* In2LuAlSe5S in P1: DFT (PBEsol) E_form -0.89 eV per atom
* Cd1 Se1 Te2 Zn2 in Imm2: DFT (PBEsol) E_form -0.47 eV per atom
* Au1 Ni5 Sn2 in Amm2: r2SCAN meta-GGA E_form -0.05 eV per atom
* ordered InAs0.75Sb0.25 in R3m: SCAN (remark: doubtful: it includes the strain energy of another functional's geometry) E_form -0.27 eV per atom
* ordered Ga0.4Al0.6As0.6Sb0.4 in Imm2: r2SCAN+SOC (remark: doubtful: it includes the strain energy of another functional's geometry) E_form -0.40 eV per atom
* ordered Ga1.5Al0.5Se0.5Te2.5 in Cm: r2SCAN meta-GGA E_form -0.48 eV per atom
* Cd1 Cl4 Cu2 in P-42m: DFT (PBEsol) E_form -0.70 eV per atom
* K2AlH5 in P4/mmm: r2SCAN meta-GGA E_form -0.32 eV per atom
* As6 Mg4 Sb1 V1 in Cm: OFR2 (remark: doubtful: it includes the strain energy of another functional's geometry) E_form -0.26 eV per atom
* CdHgSTe in Cm: r2SCAN meta-GGA E_form -0.41 eV per atom
* Al2 As4 Sr3 in C2/m: HSE06 hybrid DFT E_form -1.05 eV per atom
* Al1 Si1 Ti2 in P4/mmm: DFT (PBEsol) E_form -0.55 eV per atom
* Mg2 Y1 in Fd-3m: MACE-MPA-0 (machine-learned potential) E_form -0.09 eV per atom; vs expt.: Mg2 Y1 (P63/mmc): formation enthalpy -0.1472 eV/atom (calorimetry)
* Pb5 Sn1 Te6 in P-3m1: DFT (PBEsol) E_form -0.36 eV per atom
* Ir3 Ni1 Sc4 in I4/mmm: DFT (PBEsol) E_form -0.89 eV per atom
* Rh1 Zn1 Zr2 in Fm-3m: optPBE-vdW E_form -0.46 eV per atom
* B4 V1 Y1 in P6/mmm: DFT-LDA E_form -0.75 eV per atom
* Ge1 S1 Se1 in P3m1: DFT-LDA (remark: doubtful: it includes the strain energy of another functional's geometry) E_form -0.23 eV per atom
* Al2 In1 Mg9 in P4/mmm: HSE06 hybrid DFT (remark: doubtful: it includes the strain energy of another functional's geometry) E_form -0.03 eV per atom
* Al5 O3 P3 in Pmm2: SOGGA E_form -1.39 eV per atom
* Bi3 Cs1 Zn4 in P4/mmm: HSE06 hybrid DFT E_form -0.12 eV per atom
* Au1 I2 Na3 in I4/mmm: DFT-LDA E_form -0.97 eV per atom
* Rh1 Ta1 in Pmma: r2SCAN meta-GGA E_form -0.47 eV per atom
* Si1 Zr2 in I4/mcm: DFT-LDA E_form -0.84 eV per atom; vs expt.: formation enthalpy -50 kcal/mol, or -0.723 eV/atom (CuAl2 type, 298 K)
* La3 N1 O1 Se2 in C2/m: SevenNet-0 (machine-learned potential) E_form -2.35 eV per atom
* Cd1 O6 Pt3 in Cmmm: r2SCAN meta-GGA E_form -0.85 eV per atom
* HfTiAg2 in P4mm: TPSS E_form -0.08 eV per atom
* Si1 Te2 in I-42d: DFT (PBEsol) E_form 0.00 eV per atom
* ordered In0.6Al0.4As0.8Sb0.2 in R3m: r2SCAN+SOC (remark: doubtful: it includes the strain energy of another functional's geometry) E_form -0.39 eV per atom
* Li3PS4 in I-42m: RPA@r2SCAN E_form -1.16 eV per atom
* Rh2PtGa in P4/mmm: r2SCAN+SOC E_form -0.35 eV per atom
* O6 Sc2 Sr3 in I4/mmm: HSE06 hybrid DFT E_form -3.23 eV per atom